{"compound": "ordered Ta₀.₅Nb₀.₅N", "space_group": "#187", "method": "DFT-PBEsol", "bulk modulus [GPa]": 350}
{"compound": "hcp Na", "method": "DFT (LDA)", "bulk modulus [GPa]": 9, "measured": "Na (Im-3m): bulk modulus 6.4 GPa (298 K)"}
{"compound": "rhombohedral GaF₃", "method": "DFT-PBEsol", "bulk modulus [GPa]": 40, "measured": "bulk modulus 28 GPa (powder, angle-dispersive X-ray diffraction up to 10 GPa)"}
{"compound": "defect chalcopyrite ZnIn₂Se₄", "method": "DFT-PBEsol", "bulk modulus [GPa]": 34}
{"compound": "Bi2O2S", "space_group": "P-3m1", "method": "PET-OMAD-S (machine-learned potential)", "bulk modulus [GPa]": 102}
{"compound": "rock-salt SrO", "space_group": "#225", "method": "rigid-ion Morse (force field)", "bulk modulus [GPa]": 76, "measured": "bulk modulus 91 GPa (halite, 298 K, isothermal)"}
{"compound": "inverse perovskite Ca₃PbO", "method": "DFT-PBEsol", "bulk modulus [GPa]": 57}
{"compound": "ordered Ge₀.₇₅Si₀.₂₅", "space_group": "#115", "system": "+1.5% uniaxial strain parallel to [001]", "method": "DFT-PBEsol", "bulk modulus [GPa]": 72}